{"formula": "PdF2", "sg": "Pbca, No. 61", "xc": "rev-vdW-DF2", "remark": "open d shells are described poorly without a U", "V/N [Å³/atom]": 12.7, "experiment": "PdF2 (P42/mnm): volume 13.87 Å³/atom (diffraction)"}
{"formula": "4H-SiC", "sg": "P63mc", "case": "F on C's site next to a vacancy of Si, on the hexagonal site of Si and the quasi-cubic site of C, net spin 1 μB at charge -2 and 0 μB at charge -3, in a metastable form at charge -3", "xc": "DFT-HSE06", "remark": "such energies were too low in their lab check", "optical ionization energy (vertical) for electron detrapping from charge -3 [eV]": 0.66, "vertical transition energy for radiative hole capture, initial charge state -3 [eV]": 2.48}